1. V2F3Br3, isolated sheet: rVV10 net magnetic moment μ 0.5 μB/atom
2. vanadium(IV) sulfide (VS2) [P63/mmc, #194]: GGA-PBEsol net magnetic moment μ 0.2 μB/atom
3. CrZnTe2 [R-3m, #166]: LDA (remark: not the ground state) net magnetic moment μ 0.8 μB/atom
4. VPt3Se8 [P-3m1, #164], isolated sheet, 2-layer slab: PBE+D3(BJ) net magnetic moment μ 0.1 μB/atom
5. L10 FeNi (110), 8.7 Å thick: AM05 net magnetic moment μ 1.7 μB/atom
6. RhPd2, (0001) film, about 14 Å thick ({111} on the underlying cubic axes), with Ni for the outermost Pd: GGA-PBEsol net magnetic moment μ 0.6 μB/atom
7. TaMn (100) [Cmmm, #65], 6.4 Å thick: GGA-PBE net magnetic moment μ 1.1 μB/atom
8. CuCrTe2 [P-4m2], sheet, 3 layers: rev-vdW-DF2 net magnetic moment μ 0.8 μB/atom
9. NiPt (11-20) [P-6m2, #187], 8.2 Å thick: GGA-PBE net magnetic moment μ 0.6 μB/atom
10. Co2Cu (001) [P2/m, #10], 6.1 Å thick: GGA-PBEsol net magnetic moment μ 1.2 μB/atom
11. L10 CoPt [P4/mmm], (110) surface, 5.6 Å film: GGA-PBEsol net magnetic moment μ 1.2 μB/atom
12. iron monoaluminide (FeAl), (110) surface slab, thickness of about 8 Å, with substitution of the outermost Al by Ti: GGA-PBEsol net magnetic moment μ 0.3 μB/atom
13. FePtAs [P-62m, #189]: WC net magnetic moment μ 0.9 μB/atom
14. TiAuAg2 [P4/mmm], (110) surface, 7.1 Å film: GGA-PBE net magnetic moment μ 0.3 μB/atom
15. La2NiS4 (100) [I4/mmm, #139], 7.0 Å thick: PW91 net magnetic moment μ 0.1 μB/atom
16. vanadium(IV) selenide (VSe2) [P-3m1, #164], isolated sheet, 1-layer slab: LDA (remark: not the ground state) net magnetic moment μ 0.0 μB/atom
17. Fe5Co2 (110) [C2/m, #12], 7.7 Å thick: GGA-PBEsol net magnetic moment μ 2.4 μB/atom
18. Ba2SbVO6 [Pm, #6]: GGA-PBEsol net magnetic moment μ 0.1 μB/atom
19. PdAu, (11-20) film, about 7 Å thick ({110} on the underlying cubic axes), with Ni for the outermost Pd: GGA-PBEsol net magnetic moment μ 0.2 μB/atom
20. rock-salt manganous oxide (001), 17.4 Å thick: WC (remark: not the ground state) net magnetic moment μ 2.3 μB/atom
21. La3Mg, (111) surface slab, thickness of about 9 Å, with substitution of the outermost La by Ti: GGA-PBEsol net magnetic moment μ 0.7 μB/atom
22. europium iron arsenide (EuFe2As2) [I4/mmm, #139]: r²SCAN net magnetic moment μ 2.2 μB/atom; vs observed: EuFe2As2 (Fmmm): saturation moment per atom = 1.4 μB (in a saturating field, along c, 2 K, SQUID magnetometry)
23. MgCr2Se4 [Fd-3m, #227]: GGA-PBEsol net magnetic moment μ 0.9 μB/atom
24. L10 PdNi [P4/mmm]: GGA-PBEsol net magnetic moment μ 0.5 μB/atom
25. orthorhombic MnP [Pnma]: GGA-PBE net magnetic moment μ 0.7 μB/atom; vs observed: saturation moment per atom = 0.645 μB (MnP type, in a saturating field, ferromagnetic state; metamagnetic below 50 K)
26. CrTaN2 (010) [Cm, #8], 4.1 Å thick: LDA (remark: not the ground state) net magnetic moment μ 0.4 μB/atom
27. Fe2PtNi [Pmmm, #47]: optB88-vdW net magnetic moment μ 1.6 μB/atom
28. copper chromium disulfide (CuCrS2) [R3m, #160], (11-20) slab, 6.9 Å thick: vdW-DF2 net magnetic moment μ 0.8 μB/atom
29. Fe4Co (110) [I4/m, #87], 13.5 Å thick: r²SCAN net magnetic moment μ 2.6 μB/atom
30. OsFe3B4 [Pm, #6]: GGA-PBEsol net magnetic moment μ 0.5 μB/atom
31. VNbO4 (100) [I-4m2, #119], 7.7 Å thick: GGA-PBEsol net magnetic moment μ 0.3 μB/atom
32. MnCoPtNi, (110) surface slab, ca. 8 Å thick, in the ordered crystal's own setting, outermost Mn sites occupied by Cu: r²SCAN net magnetic moment μ 1.3 μB/atom